DFT results

tetragonal ScPt5As in P4/mmm | r2SCAN | lattice constant a 4.010 Å | lattice constant c 7.056 Å | density 16.03 g/cm³ | mean distance to the nearest neighbour 2.615 Å | mean distance from As to its 8 nearest neighbours 2.535 Å
monoclinic Hf3Ta2C5 in C2/m, neutral C-site vacancy (site 2 of 3), simulation box of 30 atoms | HSE06 | density of states within about 0.4 eV of the Fermi level 0.199 states/eV per atom
monoclinic InAl2BP4 in Cm, neutral P-site vacancy (site 3 of 4), simulation box of 32 atoms | r²SCAN+rVV10 | largest spin moment on one atom 0.182 μB
MgNi3 in P63/mmc, (10-10) surface, 8.9 Å film | PBEsol | work function 3.97 eV
Li6SnSi2F18 in P3 | optB88-vdW | electron effective mass 1.49 m_e
orthorhombic ordered In0.5Ga0.5P0.5Sb0.5 in Pmm2, (100) slab, 10.5 Å thick film | rev-vdW-DF2 | ionization potential 4.46 eV
delafossite CuGaO2 in R-3m | HSE06 | calculated widest gap near the Fermi level 2.418 eV | calculated gap between filled and empty levels 2.418 eV [experiment: band gap = 2.55 eV (powder, optical absorption)]
TiIr2RhAl4 in R-3m, (11-20) surface, 8.5 Å film | PET-OMat-S (machine-learned potential) (remark: not the ground state) | surface energy 1.38 J/m2
tetragonal CaAu2Si2 in I4/mmm | SOGGA | density of states within about 0.4 eV of the Fermi level 0.289 states/eV per atom
GeBiGaTe4 in R3m, sheet, 1 layer | rev-vdW-DF2 | density of states within about 0.2 eV of the Fermi level 0.219 states/eV per atom
monoclinic ICl in Cm, substitutional S on the Cl site (2-fold site), 1-in-16 replacement | HISS | calculated widest gap near the Fermi level 1.771 eV | calculated gap between filled and empty levels 1.743 eV | net spin moment of the cell 1 μB | largest spin moment on one atom 0.529 μB
monoclinic ordered Ga0.5Al0.5As0.875Sb0.125 in Cm | PBEsol | calculated widest gap near the Fermi level 0.558 eV | calculated gap between filled and empty levels 0.558 eV
YCuAl in P-62m | vdW-DF3-opt1 | density of states within about 0.4 eV of the Fermi level 0.546 states/eV per atom
hexagonal Cu3Sn in P63/mmc, substitutional Ga on the Cu site, 1-in-18 replacement | PBEsol (remark: doubtful) | substitution energy 0.33 eV
NbRu2Pt in P4/mmm, Ta substituting for Nb, 1 in 8 | SOGGA (remark: doubtful: it includes the strain energy of another functional's geometry) | substitution energy -0.21 eV
NbS2, substitutional vanadium on the Nb site in a sheet, 1-in-12 replacement | PBEsol | density of states within about 0.4 eV of the Fermi level 0.507 states/eV per atom | spin polarisation near the Fermi level 1.21 % | net spin moment of the cell 0.604 μB | largest spin moment on one atom 0.446 μB
tetragonal CaMgTe2Mo2O12 in P-4 | r2SCAN | electron effective mass 1.52 m_e
tetragonal Ir2AuZn3 in P4/mmm | PBEsol | density of states within about 0.2 eV of the Fermi level 0.297 states/eV per atom | shear modulus (Hill average) 67.53 GPa | Young's modulus (Hill average) 181.9 GPa | elastic constant C11 239.6 GPa | elastic constant C12 185.3 GPa | elastic constant C13 162.9 GPa
trigonal CoAuCuSn3 in P-3m1, substitutional Pd on the Cu site, 1-in-6 replacement | r²SCAN-L (remark: doubtful: it includes the strain energy of another functional's geometry) | substitution energy -0.85 eV
monoclinic Nb2CSe2 in C2/m | LDA | density of states within about 0.4 eV of the Fermi level 0.258 states/eV per atom
hexagonal Ti2PtAgAl2 in P-6m2 | optB88-vdW | density of states within about 0.2 eV of the Fermi level 0.838 states/eV per atom
orthorhombic PbPdO2 in Imma, neutral Pb on the Pd site, simulation box of 32 atoms | HSE06 (remark: doubtful: the average over energy may be far from the value at the Fermi level itself, and can even change the other way) | density of states within about 0.4 eV of the Fermi level 0.004 states/eV per atom
monoclinic Zr3Ta5C8 in Cm | rMS-RPBEl | density of states within about 0.4 eV of the Fermi level 0.271 states/eV per atom
PtNi3Si5 in P3m1, neutral Ni vacancy (next to 4 Si), 36-atom cell | HSE06 | density of states within about 0.4 eV of the Fermi level 0.219 states/eV per atom
hexagonal Ca2Cu3Zn in P63/mmc, (10-10) slab, 13.8 Å thick film | MACE-MPA-0 (machine-learned potential) | surface energy 0.60 J/m2
cubic NaBaHgBi in F-43m, (110) slab, 11.3 Å thick film | r²SCAN+SOC | calculated band gap 0.55 eV
TiRuSi in Pnma, neutral Li interstitial, 24-atom cell | PBEsol (remark: doubtful: the average over energy may be far from the value at the Fermi level itself, and can even change the other way) | density of states within about 0.4 eV of the Fermi level 0.551 states/eV per atom
trigonal VWAl in P3m1, (11-20) slab, 6.5 Å thick film | r2SCAN | surface energy 2.69 J/m2
triclinic ordered MgZr0.25Ti0.75O3 in P-1 | MACE-MPA-0 (machine-learned potential) | shear modulus (Hill average) 94.68 GPa | Young's modulus (Hill average) 240.9 GPa | highest zone-centre vibration of the computed cell 761.8 cm⁻¹ | Poisson's ratio (Hill average) 0.272 | longitudinal speed of sound in a polycrystal 8.575 km/s | transverse speed of sound in a polycrystal 4.796 km/s
triclinic GaSO3H in P-1 | PBEsol | electron effective mass 0.98 m_e
In8Se7S in P3m1, neutral In vacancy (site 2 of 8), 48-atom cell | r²SCAN+D3(BJ) (remark: doubtful) | net spin moment of the cell 0.333 μB | largest spin moment on one atom 0.024 μB
tetragonal CrZn4 in I4/m, (110) slab, 12.6 Å thick film | vdW-DF | magnetic moment 0.70 μB/atom